SevenNet-l3i5 (machine-learned potential) run on K3BiAs6Se12 in P-3, neutral K interstitial, 44-atom cell, from the pure elements finished: defect formation energy = -1.19 eV
PET-MAD-S 1.6 (machine-learned potential) run on Ru9Zn7Sb8 in Fm-3m finished: heat of formation = -0.22 eV per atom
WC run on HgZn4SeTe4 in R3m, (11-20) face, 6.4 Å film (remark: doubtful: it includes the strain energy of another functional's geometry) finished: surface energy per unit area = 0.32 J/m^2
HSEsol run on ScTiIr, (001) film, about 8 Å thick (on the ordered crystal's own axes), with La for the outermost Sc (remark: doubtful) finished: work function Φ = 2.56 eV
HSE run on Ag3AsO4 in P-43n, substitutional Hg impurity at the Ag site (HgAg), 8.33% Hg finished: density of states N(E) averaged over approximately EF ± 0.4 eV = 0.061 states/eV per atom
GGA-PBEsol run on V3W3Mo2 in Immm, (010) face, 10.9 Å film finished: work function Φ = 4.79 eV
r²SCAN run on Cd7ZnS2Se6 in Pm, substitutional As impurity at the S site (AsS) (next to 3 Cd and 1 Zn), 1 in 4 finished: lattice parameter along the a axis = 7.328 Å, b = 4.261 Å, cell parameter along the c axis = 14.22 Å, mean dopant-site bond length (CN = 4) = 2.554 Å, relative change in volume per atom = 0.725 %
LDA run on Sr2CaGa2P4 in P1 finished: reciprocal of the direction-averaged inverse hole effective mass = 0.292 m₀
r²SCAN+SOC run on NbCuTe2 in P21/m finished: computed VBM–CBM gap = 0.00 eV
r²SCAN run on V3MnGa2C2 in P3m1, neutral H interstitial (H_i), 32-atom cell finished: displacement d_max of the most displaced host atom = 0.088 Å
ωB97X run on KTl in Cmce finished: computed widest gap in the density of states around EF = 4.141 eV, computed gap between the highest occupied and lowest unoccupied levels = 4.141 eV
optB86b-vdW run on Sc2AsS in R-3m, (11-20) surface, 13.1 Å film finished: density of states N(E) averaged over approximately EF ± 0.2 eV = 0.532 states/eV per atom
LDA run on FeCl3 in P1, substitutional S impurity at the Cl site (SCl) (site 3 of 6), 1 in 24 finished: total spin magnetic moment of the cell = 1 μ_B, highest spin magnetic moment among all atomic sites = 3.737 μ_B
evGW@r²SCAN run on Sb6Se6TeS2 in Cm finished: computed VBM–CBM gap = 0.64 eV
GGA-PBEsol run on scheelite-type PbMoO4 finished: volume = 14.6 Å^3/atom; vs expt.: volume 14.88 Å³/atom (diffraction)
Stillinger-Weber (force field) run on CdZn4Se2Te3 in R3m finished: Hill-averaged shear modulus GH = 24.61 GPa, VRH Young's modulus = 65.03 GPa, C11 = 99.67 GPa, C12 = 46.85 GPa, C13 = 39.88 GPa, C33 = 94.34 GPa
LDA run on Y6MoSb2 in P-62m, (10-10) face, 7.0 Å film finished: density of states N(E) averaged over approximately EF ± 0.2 eV = 0.844 states/eV per atom
r²SCAN run on chalcopyrite AgAlS2, substitutional Mo impurity at the Al site (MoAl), 1 in 10 finished: total spin magnetic moment of the cell = 1 μ_B, highest spin magnetic moment among all atomic sites = 0.643 μ_B
GGA-PBEsol run on BiInO3 in R3c, Ga substituting for In, 1 in 8 finished: substitution energy = -0.49 eV
r²SCAN run on YMnCrSi2 in I-4m2, substitutional Cu impurity at the Mn site (CuMn), 1 in 5 finished: density of states N(E) averaged over approximately EF ± 0.4 eV = 0.395 states/eV per atom, electron spin polarization in an energy window around EF = -6.93 %, total spin magnetic moment of the cell = 2.815 μ_B, highest spin magnetic moment among all atomic sites = 3.427 μ_B
SCAN run on RbLiSnBr5Cl in P1 (remark: doubtful: it includes the strain energy of another functional's geometry) finished: heat of formation = -1.41 eV per atom
optB86b-vdW run on ZrNi2Al5 in I4/mmm, substitutional Hf impurity at the Zr site (HfZr), 1 in 5 finished: density of states N(E) averaged over approximately EF ± 0.4 eV = 0.312 states/eV per atom
GGA-PBEsol run on Cu14AlSn in Amm2 finished: density of states N(E) averaged over approximately EF ± 0.4 eV = 0.308 states/eV per atom
PET-OMAD-S+D3(BJ) (machine-learned potential) run on Bi5Sb3S12 in Pm finished: Hill-averaged shear modulus GH = 28.81 GPa, VRH Young's modulus = 73.36 GPa, maximum zone-centre vibrational frequency of the computational cell = 304.8 cm⁻¹, E_mix (ref. Sb2S3 and Bi2S3, both Pnma) = 2.996 meV/atom, isotropic Poisson ratio (VRH) = 0.273